We ran sX-LDA on a 2D sheet of RhGaSe3 [No. 11] (2-layer) and found that its theoretical bandgap energy is 1.4 eV.
We ran PBEsol+DMFT on CoPtPdNi(100) [No. 119] (3.8 Å thick film) and found that its theoretical bandgap energy is 0.0 eV.
When a 2D sheet of Hf2SnSSe5 [No. 8] (2-layer) is calculated with HSE06+D3, the theoretical bandgap energy is 0.9 eV.
When MgAg8Sn2 [No. 12] is calculated with HSEsol, the theoretical bandgap energy is 0.0 eV.
When V(001) [No. 227] (8.0 Å thick film) is calculated with AM05, the theoretical bandgap energy is 0.0 eV. Experimentally, bulk V (Im-3m) has a band gap of 0 eV (a metal, no gap).
We ran r2SCAN on Li2UN2(11-20) [No. 164] (5.2 Å thick film) and found that its theoretical bandgap energy is 0.0 eV.
We ran r²SCAN+rVV10 on Sr3Ni3Ga4(11-20) [No. 160] (10.3 Å thick film) and found that its theoretical bandgap energy is 0.0 eV.
We ran HSE06 on NiPtSe4 [No. 1] and found that its theoretical bandgap energy is 0.0 eV.
When AgCuSnTe3(010) [No. 11] (8.6 Å thick film) is calculated with r2SCAN, the theoretical bandgap energy is 0.0 eV.
We ran HSE06 on the (110) surface of SrLa4Se5 [I4/mmm] (12.1 Å film) and found that its theoretical bandgap energy is 0.0 eV.
We ran PBEsol on MgY2S3(10-10) [No. 164] (9.8 Å thick film) and found that its theoretical bandgap energy is 0.0 eV.
When Cs2SeCl6 [Fm-3m] is calculated with optB88-vdW, the theoretical bandgap energy is 2.7 eV.
When a thin film exposing the (100) face of Rh5Ge3 (ca. 14 Å thick, outermost rhodium exchanged for platinum) is calculated with HSE06, the theoretical bandgap energy is 0.0 eV.
We ran HSE06 on ZrTaAlC(10-10) [No. 186] (10.9 Å thick film) and found that its theoretical bandgap energy is 0.0 eV.
When Al2S2Se [I41md] is calculated with DSH, the theoretical bandgap energy is 4.6 eV.
We ran LDA+U on PrAu2In [Fm-3m] and found that its theoretical bandgap energy is 0.0 eV.
We ran r2SCAN on LiInSi2O6 clinopyroxene(001) (10.1 Å thick film) and found that its theoretical bandgap energy is 2.3 eV.
When Ti9Al3C2N [No. 164] is calculated with HSE06, the theoretical bandgap energy is 0.0 eV.
We ran HSE06 on Fe4Co4Si3Ge [Pm] and found that its theoretical bandgap energy is 0.0 eV.
When a 2D sheet of HfSn3S4Se4 [No. 8] (1 layer thick) is calculated with TM, the theoretical bandgap energy is 0.6 eV.
When HfTe(11-20) [No. 187] (11.1 Å thick film) is calculated with r2SCAN, the theoretical bandgap energy is 0.0 eV.
When the (11-20) surface of La3N2S [P-3m1] (7.6 Å film) is calculated with HSE06, the theoretical bandgap energy is 0.0 eV.
We ran optB88-vdW on the (110) surface of Ti2MoAu [Fm-3m] (11.1 Å film) and found that its theoretical bandgap energy is 0.0 eV.
When BaNi2Si(11-20) [No. 194] (10.0 Å thick film) is calculated with HSE06, the theoretical bandgap energy is 0.0 eV.
When MgTi3O6 [No. 148] is calculated with PBEsol (remark: doubtful: the gap is so narrow that the bands may be crossed or inverted), the theoretical bandgap energy is 0.0 eV.
When a thin film exposing the (010) face of TaRu (ca. 10 Å thick) is calculated with HSE12s, the theoretical bandgap energy is 0.0 eV.
When Ba5Ag(101) [No. 123] (8.1 Å thick film) is calculated with HSE06, the theoretical bandgap energy is 0.0 eV.
When CdHgS2(11-20) [No. 156] (10.4 Å thick film) is calculated with LDA, the theoretical bandgap energy is 1.1 eV.
We ran HSE06+D3(BJ) on Hf2Pt3S7Se3 [No. 8] and found that its theoretical bandgap energy is 1.3 eV.
When MgCd2ZnTe4 [No. 111] is calculated with SCAN+rVV10, the theoretical bandgap energy is 1.5 eV.
When CaBi2O4 [R-3m] is calculated with HSE06, the theoretical bandgap energy is 3.2 eV.
When the (11-20) surface of MoN2 [P-6m2] (5.8 Å film) is calculated with r2SCAN, the theoretical bandgap energy is 0.0 eV.